When Ga2AlPAs2 (space group P3m1) is calculated with PBE, the bulk modulus is 68 GPa. We ran r²SCAN+rVV10 on Pd and found that its bulk modulus is 196 GPa. In experiments on it, the bulk modulus is 189 GPa (fcc). We ran LDA on Mo and found that its bulk modulus is 291 GPa. In the lab, it shows a bulk modulus of 261.2 GPa. We ran PET-MAD-S 1.6 (machine-learned potential) on Ga2AlNAs2 (space group P3m1) and found that its bulk modulus is 90 GPa. We ran PBEsol on Pb2SSe (space group C2/m) and found that its bulk modulus is 57 GPa. We ran PBE on hcp Fe (space group P63/mmc) (remark: doubtful) and found that its bulk modulus is 290 GPa. Measurements on Fe (cubic) find a bulk modulus of 166.93 GPa (298 K). We ran PBE on InCuSc2O4 (space group P-6m2) (on the lattice of InCuGa2O4) and found that its bulk modulus is 195 GPa. When rock-salt CsCl (space group Fm-3m) is calculated with PBE, the bulk modulus is 12 GPa. Experimentally, CsCl (phase not stated) has a bulk modulus of 18.2 GPa (adiabatic). We ran PET-OMat-S+D3(BJ) (machine-learned potential) on K2AgGaF6 (space group Fm-3m) (on the lattice of K2AgInF6) and found that its bulk modulus is 26 GPa. We ran PBE on beta-GeTe and found that its bulk modulus is 49 GPa. In experiments on GeTe (R3m), the bulk modulus is 35 GPa (synchrotron powder XRD in a diamond anvil cell). When ordered AgCl0.5I0.5 (space group R-3m) is calculated with GFN1-xTB (tight binding), the bulk modulus is 55 GPa. When rock-salt GeC (space group Fm-3m) is calculated with PBE, the bulk modulus is 152 GPa.